Simulation summary

At the PBEsol level, a (100)-oriented surface of CoPtPdNi intermetallic (space group I-4m2, no. 119) (slab thickness = 3.8 Å) shows a surface formation energy of 2.26 J/m2.
At the PBEsol level, Hg substituting for Al (4-fold site) in Ba3Sr2Al5Sn (space group P-6m2) (1 in 20) shows a DOS within ~0.4 eV of EF of 0.506 states/eV per atom.
According to r²SCAN+rVV10, a free-standing 2D crystal of PdNb2S2Se4 (space group C2/m, no. 12) (1 layer thick) has an E_form of -0.81 eV per atom.
At the r2SCAN level, a free-standing 2D crystal of Bi2In3SbTe9 shows an a-axis length of 7.432 angstrom, a b lattice parameter of 12.97 angstrom and a vertical height h between the lowest and highest atoms of 7.245 angstrom.
At the r2SCAN level, a (010)-oriented surface of vanadium carbide V3C2 (space group Cmcm, no. 63) (slab thickness = 13.9 Å) shows a DOS within ~0.2 eV of EF of 0.546 states/eV per atom.
According to LDA, a (101)-oriented surface of silver mercury iodide Ag2HgI4 (space group I-42m, no. 121) (slab thickness = 11.3 Å) has a computed band gap Eg of 1.62 eV. In experiments on Ag2HgI4 (I-4), the band gap is 2.45 eV (nanostructure, diffuse reflectance).
At the HSE06 level, the Ru_{Be} defect in α-BeO (Ru doping level: 12.5%) shows a computed HOMO-LUMO energy gap ΔEHL of 3.487 eV.
At the r²SCAN+SOC level, the neutral V_{Pt} defect (site 3 of 4) in YZr2Pt9 intermetallic (space group P4/mmm, no. 123) (24-atom supercell) shows a DOS within ~0.4 eV of EF of 0.372 states/eV per atom.